First-principles data

## tetragonal Ni2B [I4/mcm]
r2SCANh results
V/N: 8.4 A^3/atom
experimental value: volume 8.82 Å³/atom (diffraction)

## β-Ti3Au
HSE06 results
V/N: 16.4 A^3/atom
experimental value: volume 16.54 Å³/atom (diffraction)

## spinel CdIn2O4
optB86b-vdW results
V/N: 14.1 A^3/atom
experimental value: volume 13.75 Å³/atom (diffraction)

## cubic CdF2
r2SCAN, at 300 K with vibrations results
V/N: 13.3 A^3/atom
experimental value: volume 13.03 Å³/atom (diffraction)

## Li3Al2 [R-3m]
BLYP results
V/N: 16.6 A^3/atom

## A15 Ti3Ir [Pm-3n]
revTPSS results
V/N: 15.3 A^3/atom
experimental value: volume 15.64 Å³/atom (diffraction)

## Ag2Nb(S2)(P2S6) [Pnma]
revTPSS results
remark: it relaxed far from the starting structure
V/N: 21.5 A^3/atom
experimental value: volume 20.92 Å³/atom (diffraction)

## C15 TaCo2
rev-vdW-DF2 results
V/N: 12.4 A^3/atom
experimental value: volume 12.59 Å³/atom (diffraction)

## β-CoAl
HSE06+D3 results
V/N: 11.2 A^3/atom

## jalpaite Ag3CuS2
AM05 results
V/N: 17.4 A^3/atom
experimental value: volume 18.41 Å³/atom (diffraction)

## cubic BaB6 [Pm-3m]
vdW-DF3-opt2 results
V/N: 11.0 A^3/atom
experimental value: volume 11.11 Å³/atom (diffraction)

## cubic Laves phase LuAl2 [Fd-3m]
revPBE results
V/N: 19.8 A^3/atom

## tetragonal CeCoIn5 [P4/mmm]
vdW-DF3-opt2 results
V/N: 22.6 A^3/atom
experimental value: volume 22.80 Å³/atom (diffraction)

## perovskite NaMnF3
vdW-DF-cx results
V/N: 12.8 A^3/atom
experimental value: volume 12.76 Å³/atom (diffraction)

## L12 FePt3 [Pm-3m]
MS2 results
V/N: 14.3 A^3/atom
experimental value: volume 14.42 Å³/atom (diffraction)

## orthorhombic HgCl2 [Pnma]
r2SCANh results
V/N: 28.3 A^3/atom
experimental value: volume 27.37 Å³/atom (diffraction)